First-principles data

formula & space group & case & functional & volume per atom [Å³/atom] & experiment \\
\hline
CuZnZr$_{4}$ & #124 & - & r2SCAN meta-GGA & 19.5 & - \\
γ-zinc phosphate & #14 & - & r2SCAN meta-GGA & 12.3 & Zn3(PO4)2 (C2/c): volume = 12.80 Å³/atom (diffraction) \\
HLa$_{2}$Pd$_{6}$ & #225 & - & r2SCAN meta-GGA & 16.7 & - \\
rock-salt manganese telluride & - & - & r²SCAN+rVV10 & 24.4 & volume = 26.73 Å³/atom (diffraction) \\
Ta$_{5}$W$_{11}$ & #6 & - & r2SCAN meta-GGA & 16.4 & - \\
C$_{2}$Sc$_{2}$Ta & #156 & - & r2SCAN meta-GGA & 14.6 & - \\
CaLa$_{2}$Sb$_{2}$ & #139 & - & r²SCAN+rVV10 & 38.8 & - \\
AsIn$_{3}$S$_{3}$ & #8 & - & HSEsol & 27.3 & - \\
AsNiZr$_{2}$ & #11 & - & r2SCAN meta-GGA & 17.6 & - \\
HfRh$_{2}$Si & #225 & - & r2SCAN meta-GGA & 14.9 & - \\
ErNiSb$_{2}$ & #129 & - & r2SCAN meta-GGA & 21.7 & - \\
BaCdF$_{4}$ & #36 & - & r²SCAN+rVV10 & 16.6 & - \\
Be$_{4}$CdTe$_{5}$ & #119 & - & HSEsol & 24.1 & - \\
O$_{7}$P$_{2}$Sb & #14 & - & r2SCAN meta-GGA & 13.3 & volume = 13.17 Å³/atom (diffraction) \\
CsHgTl & Pnma & - & r2SCAN meta-GGA & 38.3 & - \\
BLiMgN$_{2}$ & #119 & - & r2SCAN meta-GGA & 12.6 & - \\
As$_{2}$Mg$_{5}$O$_{10}$ & #2 & - & r²SCAN+U & 11.8 & - \\
AlO$_{4}$SiTl & #62 & - & r2SCAN meta-GGA & 15.1 & AlO4SiTl (P21/c): volume = 15.04 Å³/atom (diffraction) \\
Ag$_{2}$Cu$_{2}$S$_{4}$Ti & #121 & spin-unpolarized & r²SCAN+rVV10 & 19.5 & - \\
HfZr3O & C2/m & - & r2SCAN meta-GGA & 18.9 & - \\
MnNiP & Pnma & - & r2SCAN meta-GGA & 11.9 & - \\
Bi7O5F11 & C2 & - & r2SCAN meta-GGA & 14.9 & volume = 14.85 Å³/atom (293 K, diffraction) \\
orthorhombic lanthanum yttrium oxide & - & - & r²SCANh & 15.2 & - \\
double perovskite LiBa2ReO6 & Fm-3m & - & r²SCAN+rVV10 & 13.2 & - \\
WC-type zirconium monotelluride & - & - & r²SCAN+rVV10 & 24.0 & volume = 23.63 Å³/atom (diffraction) \\
PbSn3O8 & Immm & - & r2SCAN meta-GGA & 12.6 & - \\
Mo$_{2}$O$_{6}$V & #136 & - & r²SCAN+U+rVV10 & 10.9 & - \\
BaLaF5 & C2/c & - & r2SCAN meta-GGA & 16.5 & - \\
Pr2Co15Al2 & R-3m & - & r2SCAN meta-GGA & 13.3 & - \\
tricalcium aluminate & #139 & - & r²SCAN+rVV10 & 11.4 & Ca3Al2O6 (Pm-3m): volume = 13.43 Å³/atom (diffraction) \\
NdB3O6 & C2/c & - & r2SCAN meta-GGA & 10.2 & volume = 10.36 Å³/atom (diffraction) \\
Ba$_{3}$Mo$_{2}$O$_{7}$ & #139 & - & HSEsol & 14.3 & - \\